Tersoff (force field) gives wurtzite GaAs (space group P6₃mc, #186) (+1.5% biaxial strain in the (0001) plane) a volume per atom of 23.0 Å³/atom. Experimentally, unstrained GaAs (F-43m) has a volume of 22.59 Å³/atom (diffraction). PET-OMat-S (machine-learned potential) gives TaSiC₂ (space group P3m1, #156) (-1% biaxial strain in the (0001) plane) a strain energy of 2.864 meV/atom and an average in-plane normal stress (+ tensile, − compressive) of -3.877 GPa. r2SCAN predicts that HfSi₃O₈ (space group Immm, #71) has a formation enthalpy of -2.92 eV atom⁻¹. optB88-vdW gives HfC (space group Fm3̄m, #225) (on the lattice of TaC) a bulk modulus of 373 GPa. Measurements on unstrained HfC (Fm-3m) find a bulk modulus of 241 GPa (298 K). vdW-DF2 predicts that SnPSe3 (space group P21/c) has a formation enthalpy of -0.28 eV atom⁻¹. PET-OMat-S (machine-learned potential) predicts that AuScSSe (space group R3m, #160) has a volume per atom of 20.7 Å³/atom. PBE gives Sn₂Ge₅Si₅ (space group P3m1, #156) (+1% uniaxial strain along [11-20]) a mean transverse strain ε_trans of -0.202 %. rev-vdW-DF2 predicts that ZrRuP (space group P6̄2m, #189) (on the lattice of TiRuP) has a calculated band gap E_g of 0.00 eV. When unstrained ZrRuP (hexagonal ZrRuSi type (ordered Fe2P), P-62m) is measured, the band gap is 0 eV (a metal, no gap). r2SCAN gives TiTa₂NbC₄ (space group C2/m, #12) a volume per atom of 11.0 Å³/atom. r2SCAN gives ordered In₀.₂₅Ga₀.₅Al₀.₂₅As (space group P4̄m2, #115) a lowest q = 0 optical phonon frequency ν_opt (minus sign if imaginary) of 53.65 cm-1. EAM (force field) predicts that PtAgCu₂ (space group R3̄m, #166) (remark: without LO-TO splitting) has a highest optical phonon frequency at Γ of 238 cm-1. HSE06@PBE gives AlBN₂ (space group P3m1, #156) (-2.4% biaxial strain in the (0001) plane, other dimensions held) a calculated smallest direct gap of 6.740 eV.